First-principles data

Ta6CrAlC4 [P-6m2] was studied in PBEsol, where its N(E) within ~0.4 eV of EF equals 0.384 states/eV per atom.

MnB2 [P6/mmm] was studied in optB86b-vdW, where its N(E) within ~0.4 eV of EF equals 0.281 states/eV per atom and its maximum local spin moment equals 2.150 Bohr magnetons. In the lab, MnB2 (P6/mmm) shows an ordered moment of 2.6 μB (powder, for Mn, neutron diffraction).

Within WC, hexagonal intermetallic MgNiGa [P-62m, hexagonal] is found to have a N(E) within ~0.4 eV of EF of 0.488 states/eV per atom.

Mn2FePtNi8 [Cm] was studied in HSE06, where its N(E) within ~0.4 eV of EF equals 0.212 states/eV per atom, its spin polarization around the Fermi energy equals 1.13 % and its maximum local spin moment equals 3.963 Bohr magnetons.

Within r2SCAN+SOC, tetragonal intermetallic V2CrMn [P4/mmm, tetragonal] is found to have a N(E) within ~0.4 eV of EF of 0.610 states/eV per atom.

Within PBEsol, the neutral ruthenium vacancy (next to 6 Ru, 1 Sc and 7 Sn) in trigonal intermetallic ScRu3Sn2 [P-3m1, trigonal] (supercell of 36 atoms) (remark: doubtful) is found to have a N(E) within ~0.4 eV of EF of 0.446 states/eV per atom.

Within r2SCAN, the neutral copper vacancy (next to 3 Ag, 2 Au and 3 Sn) in trigonal intermetallic Au4AgCu2Sn5 [P3m1, trigonal] (supercell of 36 atoms) is found to have a N(E) within ~0.4 eV of EF of 0.376 states/eV per atom.

A neutral gallium antisite on the ruthenium site in tetragonal intermetallic Ru2PtGa3 [P4/mmm, tetragonal] (supercell of 24 atoms) was studied in PBEsol, where its N(E) within ~0.4 eV of EF equals 0.333 states/eV per atom.

awaruite (FeNi3) was studied in LDA (VWN), where its N(E) within ~0.4 eV of EF equals 0.934 states/eV per atom, its spin polarization around the Fermi energy equals -58.19 % and its maximum local spin moment equals 2.794 Bohr magnetons. Experimentally, FeNi3 (Pm-3m) has an ordered moment of 2.97 μB (for Fe, neutron diffraction).

Within r2SCAN, HfTi5C2N4 [Pmm2] is found to have a N(E) within ~0.4 eV of EF of 0.346 states/eV per atom.

Cadmium replacing tin in trigonal intermetallic IrSn [P-3m1, trigonal] (1 in every 18 substituted) was studied in r2SCAN, where its N(E) within ~0.4 eV of EF equals 0.402 states/eV per atom.

Within PBEsol, orthorhombic intermetallic Au4Ag3Bi [Pmma, orthorhombic] (remark: doubtful) is found to have a N(E) within ~0.4 eV of EF of 0.279 states/eV per atom.

Ag substituting for Cu in ScCuGa2 [Cmcm] (1 in 8) was studied in HSE06, where its N(E) within ~0.4 eV of EF equals 0.309 states/eV per atom.

Within rVV10, bismuth replacing manganese in rhombohedral Ge2MnTe4 [R-3m, rhombohedral] (1 in every 4 substituted) is found to have a N(E) within ~0.4 eV of EF of 0.417 states/eV per atom, a spin polarization around the Fermi energy of 28.57 %, a net spin magnetization integrated over the cell of 9.093 Bohr magnetons and a maximum local spin moment of 3.418 Bohr magnetons.

Within rVV10, a neutral Nb vacancy (site 2 of 2) in Nb2WSe2Te4 [P3m1] (36-atom cell) is found to have a N(E) within ~0.4 eV of EF of 0.532 states/eV per atom.

Mn substituting for Co (3-fold site) in Co2AgAl4 [R3m] (1 in 8) was studied in r2SCAN, where its N(E) within ~0.4 eV of EF equals 0.478 states/eV per atom, its spin polarization around the Fermi energy equals -32.19 %, its net spin magnetization integrated over the cell equals 11.06 Bohr magnetons and its maximum local spin moment equals 3.655 Bohr magnetons.